antimony(III) selenide in Pnma, 2D slab, 2 monolayers by rev-vdW-DF2 => E_vac − E_VBM 5.33 eV; vs measured: Sb2Se3 (orthorhombic, Pbnm setting, Pnma): ionisation energy 5.13 eV ((100) face, XPS valence band edge and secondary electron cut-off)